Simulation summary

chalcostibite CuSbS2 in Pnma, -1% biaxial strain in the (001) plane | GGA-PBEsol | lowest optical phonon at the zone centre (negative if imaginary): 30.36 cm⁻¹ | mean lattice thermal conductivity at 300 K: 3.327 W/(m K) | mean lattice thermal conductivity at 300 K with a single isotope of each element: 3.339 W/(m K) [observed: unstrained CuSbS2 (Pnma): thermal conductivity 1.5 W/(m K) (300 K)]
lanthanum gold silver germanide (LaAuAgGe2) in I-4m2 | r²SCAN+D3(BJ)-ATM | volume: 20.6 Å³ per atom
Cs4SeTe in P4/mmm | evGW@r²SCAN | computed smallest direct gap: 3.744 eV
ScSnTe in P4/nmm, -1% biaxial strain in the (001) plane | r²SCAN | volume: 24.9 Å³ per atom
RbCdBiBr3Cl3 in P1 | r²SCAN | bulk modulus: 13 GPa
tantalum niobium phosphide (TaNbP2) in Pmm2, -1.5% (010) biaxial strain | r²SCAN (remark: without LO-TO splitting) | highest zone-center phonon frequency: 412 cm⁻¹
La3SnO in Pm-3m | HSE | volume: 25.7 Å³ per atom
barium strontium telluride (BaSrTe2) in P4/mmm, +1% uniaxial deformation along [001] | WC | energy relative to the unstrained cell: 1.121 meV/atom | uniaxial stress, positive in tension: 0.874 GPa
La3In2Ge in P-3m1 | GGA-PBEsol | elastic constant C33: 99.35 GPa | elastic constant C44: 19.74 GPa | Drude plasma energy (mean over directions): 2.941 eV | Drude plasma energy (in the basal plane): 2.812 eV | Drude plasma energy (along c): 3.183 eV | resistivity times mean free path, ρλ (mean over directions): 28.04 10⁻¹⁶ Ω m²
Hf2Sn3S4Se6 in P3m1 | PBEsol0 | computed smallest direct gap: 2.363 eV
K2Mg2PBi in P4mm | GGA-PBEsol (remark: without LO-TO splitting) | highest zone-center phonon frequency: 292 cm⁻¹
potassium rhodium fluoride (KRhF6) in R-3, P = 5 GPa | WC | net magnetic moment: 0.25 μB per atom
lanthanum platinum selenide (La2PtSe) in P4/mmm | r²SCAN+SOC | formation energy: -1.68 eV per atom
Zn3SSe2 in Immm | BEEF-vdW | volume: 18.9 Å³ per atom
intermetallic Sc4Au3In in R-3m, +1% (10-10) biaxial strain | GGA-PBEsol | density of states within about 0.2 eV of the Fermi level: 0.822 states/eV per atom | energy relative to the unstrained cell: 1.966 meV/atom | mean in-plane stress, positive in tension: 1.512 GPa
Ga4AlBN6 in R3, P = 8 GPa | HSE | volume: 9.8 Å³ per atom